DFT results

[PET-OMat-S (machine-learned potential)] tetragonal barium hafnium oxide Ba₂HfO₄ (I4/mmm): V/N = 17.1 Å³ per atom
[MEAM (force field)] cubic Ti-Ni compound Ti₂Ni (Fd3̄m), -2.4% uniaxial strain parallel to [001]: V/N = 14.9 Å³ per atom; vs experiment: unstrained Ti2Ni (Fd-3m): volume = 14.94 Å³/atom (diffraction)
[PET-MAD-S 1.6 (machine-learned potential)] trigonal ScBN₂ (P3m1) (remark: without LO-TO splitting): highest Γ-point phonon frequency = 1113 cm⁻¹
[PET-OMat-S (machine-learned potential)] Co3Ni4Cu (P4mm), -2% uniaxial strain along [100]: V/N = 10.8 Å³ per atom
[DFT (PBE)] orthorhombic Fe-Pt-Ni compound Fe₂PtNi₅ (Pmmm), (001)-plane biaxial strain: -1%: net spin moment = 1.18 μ_B/atom
[DFT (PBE)] orthorhombic indium sodium oxide InNa₇O₄ (Cmmm) (remark: doubtful): DOS within ~0.4 eV of E_F = 0.277 states/eV per atom
[r2SCAN+D3(BJ)] H3TeCCl3 (P21/c), +2% uniaxial strain along [010], other dimensions held: E_strained − E_unstrained = 0.107 meV atom⁻¹, σ (uniaxial, tension positive) = 0.275 GPa
[DFT (PBEsol)] orthorhombic Ag-Au compound Ag₃Au (Cmmm), constrained to the Ag₃In lattice: DOS within ~0.2 eV of E_F = 0.288 states/eV per atom
[DFT-LDA] SbVP2I2 (P-6m2): calculated VBM–CBM gap = 0.00 eV
[DFT (PBE)] rutile germanium dioxide (P4₂/mnm): calculated VBM–CBM gap = 1.25 eV; vs experiment: band gap = 4.68 eV (rutile)
[HSE06@PBE] Sb₂SSeI₂, two-dimensional crystal, in-plane ε_xx = ε_yy = -1.5%: calculated lowest direct bandgap = 2.466 eV
[PBE+D3(BJ)] Cd2AsCl (R3m): formation energy from the elements = -0.33 eV atom⁻¹